crystal	space group	functional	remark	magnetic moment [μ_B/atom]	experiment
Pr2Cd3Sb4	Pnma	r2SCAN+rVV10	4f moments left out	0.00	-
BaAuInO₄	C2/m	r2SCAN	-	0.00	-
Cu₂O	Fd-3m	r2SCAN+rVV10	-	0.00	-
Li₂Mn₂GeO₅	Cmc2₁	r2SCAN	-	0.00	-
Ti3Cu	Pm-3n	r2SCAN	the magnetic order is undecided	0.00	-
CaNi₄O₆	Cmcm	r2SCAN+U	-	0.55	-
Cu2O(SeO3)	P213	r2SCAN+rVV10	-	0.14	net moment = 0.143 μB/atom (at 2 K, by SQUID magnetometry, on a single crystal)
NaTlRhMo₂O₃(PO₄)₃	P1	r2SCAN+U	-	0.09	-
YNiNbO₅	Pbam	r2SCAN+U	-	0.00	-
GeMoO4	Pc	r2SCAN	-	0.00	-
BaMnO2	Imma	r2SCAN	-	0.00	-
Hf3Ti4Fe16In	P-43m	r2SCAN	-	1.20	-
NiCoO2	R-3m	r2SCAN+U	-	0.25	-
Cr₂MnC	Pnma	r2SCAN	the magnetic order is undecided	0.21	-
BiAlO₃	P-1	r2SCAN	-	0.00	-
CoAlO₃	R32	r2SCAN+U	-	0.00	-
Ca2YP	Immm	r2SCAN	-	0.05	-
GeSi2O6	P3212	r2SCAN	-	0.00	-
In₂Se₃	P-3m1	r2SCAN+rVV10	-	0.00	-
CuSc2O4	P-1	r2SCAN	-	0.00	-
Al(NO3)2F	P41	r2SCAN+rVV10	-	0.00	-
ZrAg₃Si	P2₁/m	r2SCAN	-	0.00	-
ScAlP	I4/mmm	r2SCAN+rVV10	-	0.00	-
Al3CrO6	R-3	HSE06	-	0.00	-
MnNiAl₂	P4/mmm	r2SCAN	-	0.72	Ni0.5Mn0.5Al (alloy, Pm-3m): saturation moment per atom = 0.385 μB (4 K, vibrating sample magnetometry)
Cu₂Ni₃O₅	C2/m	r2SCAN+U	-	0.00	-
MgOs₂O₆	Pnn2	HSE06	-	0.67	-
Mg2Cr3VS8	R-3m	r2SCAN	the magnetic order is undecided	0.79	-
Nb₃B	Cmcm	r2SCAN	-	0.00	-
CsCl-type LaIn	Pm-3m	r2SCAN	-	0.00	-
TaNbOs₆C₂	P4/mmm	r2SCAN	-	0.00	-
MnNiAs	Pnma	r2SCAN	-	1.33	-